At the PET-OMat-S (machine-learned potential) level, tetragonal AgMg2GaSe4 (space group I-42m) shows a volume of 26.3 Å³/atom.

According to PET-MAD-S 1.6 (machine-learned potential), tetragonal ZrGeO4 (space group I4_1/amd) ((001) biaxial strain, ε = +0.5%) has a volume of 11.9 Å³/atom. Experimentally, unstrained ZrGeO4 (I41/a) has a volume of 10.41 Å³/atom (diffraction).